compound; symmetry; method; remark; result; measured
B19 TiPt; -; PBE; -; lattice constant c 4.881 Å; a = 4.592, b = 2.761, c = 4.838 Å (powder, on the paper's own axes)
CaFe4Sb12; Im-3; HSEsol; -; formation energy -0.07 eV per atom; -
rock-salt NaBr; -; BLYP; -; TO phonon frequency at Γ 106 cm⁻¹; zone-centre TO phonon = 134 cm⁻¹ (infrared reflectivity oscillator fit)
alpha-Bi2O2(SeO3); -; RPBE; it relaxed far from the starting structure; formation energy -0.99 eV per atom; formation enthalpy = -884.5 kJ/mol (polycrystal, 298.15 K, decomposition equilibrium)
zincite (ZnO); -; BLYP; of the electrons alone, at long wavelengths; "n 2.25; birefringence Δn 0.0151"; refractive index = 2.029 (wurtzite, 300 K, one of two principal indices), size of the birefringence = 0.016 (hexagonal, at 589 nm)
BiMn2O5; Pbam; PBEsol; -; atomic volume 11.3 Å3/atom; volume = 11.59 Å³/atom (diffraction)
hexagonal NiS; -; HSE06+D3; D3 may have made this false; atomic volume 14.0 Å3/atom; volume = 13.60 Å³/atom (diffraction)
Na2Be4(B2O5)(BO3)2; P1; r2SCANh; -; calculated direct band gap 6.57 eV; -
SrHfO3; Pnma; LAK; -; formation energy -3.67 eV per atom; formation enthalpy = -1784 kJ/mol (298 K, Kubaschewski's thermochemical tables)
perovskite RbCoF3; -; optB86b-vdW; -; unit-cell edge length a 4.120 Å; a = 4.116 Å (perovskite)
Ag2MoO4; Fd-3m; PBE+D3; D3 may have made this false; formation energy -1.16 eV per atom; formation enthalpy = -840.6 kJ/mol (298.15 K)
c-Si; -; r2SCAN+D3; -; "TO phonon frequency at Γ 524 cm⁻¹; Γ-point LO phonon wavenumber 524 cm⁻¹"; zone-centre TO phonon = 521 cm⁻¹ (diamond, 298 K, Raman scattering), zone-centre LO phonon = 508 cm⁻¹ (diamond, 290 K)